Simulation summary

Formula; Space group; System; experiment; Functional; Remark; Mean atomic volume [Å3/atom]
ZrV₂S₄; Cm, monoclinic; -; -; PBEsol; -; 16.6
Zr₂TiPd₂Si₃; Cmc2₁, orthorhombic; -; -; r2SCAN+rVV10; -; 16.1
Ca₂IrO₄; I4/mmm, tetragonal; -; Ca2IrO4 (P-62m): volume 11.70 Å³/atom (diffraction); PBEsol; -; 12.5
Li3SbO4; I4/mmm; -; Li3SbO4 (P2/c): volume 9.49 Å³/atom (293 K, diffraction); SevenNet-0 (machine-learned potential); -; 9.6
MnAl (manganese aluminum); Pm-3m, cubic; -0.5% equibiaxial strain in (110); -; SevenNet-l3i5 (machine-learned potential); -; 12.7
FePdPt₂Ni₄; P-4m2, tetragonal; under 3 GPa; -; PBEsol; -; 12.2
Cd₂Sn₃O₈; C2/m, monoclinic; -; -; SevenNet-l3i5 (machine-learned potential); -; 14.3
C₁₄H₁₈Br₂N₂Pd; P-1, triclinic; under 6 GPa; C14H18Br2N2Pd (P-1) at ambient pressure: volume 10.39 Å³/atom (100 K, diffraction); r2SCAN+D3(BJ); -; 8.0
gamma-lithium phosphate; -; +2% equibiaxial strain in (010); unstrained Li3PO4 (Pnma): volume 9.85 Å³/atom (diffraction); PET-OMAD-S (machine-learned potential); -; 10.1
YNiCuZn; R3m, rhombohedral; -1% uniaxial strain parallel to [11-20]; -; CHGNet 0.3.0 (machine-learned potential); -; 17.1
In₂AlGaSe₆; P1, triclinic; +2.25% uniaxial strain parallel to [001]; -; PBEsol; -; 26.8
θ-tantalum nitride; P-6m2, hexagonal; -1.2% equibiaxial strain in (10-10); unstrained TaN (P-6m2): volume 10.78 Å³/atom (diffraction); LDA; -; 10.3
Co₃CuInBi; P3m1, trigonal; -; -; PBEsol; -; 14.0
CuAlSe₂ (copper aluminum diselenide); R3m, rhombohedral; -; CuAlSe2 (I-42d): volume 21.54 Å³/atom (diffraction); r2SCAN; -; 21.8
Y₂OsPt₃Si₄; P-4m2, tetragonal; -; -; PET-OMat-S (machine-learned potential); -; 17.1
B₄NP₂Sb; Pmm2, orthorhombic; -; -; PBEsol; -; 11.4
W₄IrRh₃; Fmm2, orthorhombic; -; -; SG4; -; 14.5
2H-niobium disulfide; -; +0.75% uniaxial strain parallel to [1-100]; -; rev-vdW-DF2; -; 18.9
ordered Ta₀.₂₅Nb₀.₇₅Ni₂; P3m1, trigonal; -; -; PET-OMAD-S (machine-learned potential); -; 12.5
Nb₂SnO₆; C2/c, monoclinic; -; volume 12.87 Å³/atom (diffraction); r2SCAN; -; 13.0
Hf₃Rh; Pm-3n, cubic; -; -; PBEsol; -; 18.7
Zn₃SeTe₂; I-4m2, tetragonal; -; -; Stillinger-Weber (force field); -; 26.5
VCuCd₂; P4/mmm, tetragonal; -; -; PBEsol; -; 16.6
C₆H₁₈SSi₂; C2/c, monoclinic; under 4 GPa; C6H18SSi2 (C2/c) at ambient pressure: volume 10.43 Å³/atom (100 K, diffraction); r2SCAN+rVV10; -; 7.8
Fe3Pt4Cu; P4/mmm; -; -; SevenNet-l3i5 (machine-learned potential); -; 14.0
NbCo4Ti5; P4/mmm; at 9 GPa; -; PBEsol; -; 12.8
VS (vanadium monosulfide); Fm-3m, cubic; -; VS (P63/mmc): volume 14.21 Å³/atom (diffraction); SevenNet-0 (machine-learned potential); not the ground state; 14.7
ordered CaAl₁.₅Ga₂.₅; Amm2, orthorhombic; +3% equibiaxial strain in (010); -; PBEsol; -; 20.9
CdHg₃STe₃; Pmm2, orthorhombic; -; -; PBEsol; -; 31.9
ZrTiWTe₆; P-31m, trigonal; -; -; rev-vdW-DF2; -; 27.0
YAl2CNO; R-3m; -; -; MACE-MPA-0+D3(BJ) (machine-learned potential); -; 12.1
N (nitrogen); R-3c, rhombohedral; under 2 GPa; -; HSE06+D3; doubtful: the pseudopotential, basis or grid may have caused an error; 16.5